Computed values

* Ta₃ZrW₂ (P4/mmm, No. 123), ε_[001] = +1%, uniaxial: PET-OMAD-S (machine-learned potential) volume 18 Å³ per atom
* L12 AlPt₃: rMS-RPBEl formation energy -0.8 eV per atom [expt.: AlPt3 (P4/mbm): formation enthalpy = -280 kJ/mol (quoted from the de Boer 1988 and Pretorius 1991 compilations)]
* Ir₅Ni (P4/mmm, No. 123), biaxially strained by +2% in the (110) plane, cell otherwise fixed: vdW-DF density of states within about 0.2 eV of the Fermi level 1.300 states/eV per atom, energy relative to the unstrained cell 21.39 meV/atom, mean in-plane stress, positive in tension 11.22 GPa
* CaYAu₂Ga₄ (Amm2, No. 38): HISS calculated band gap 0.0 eV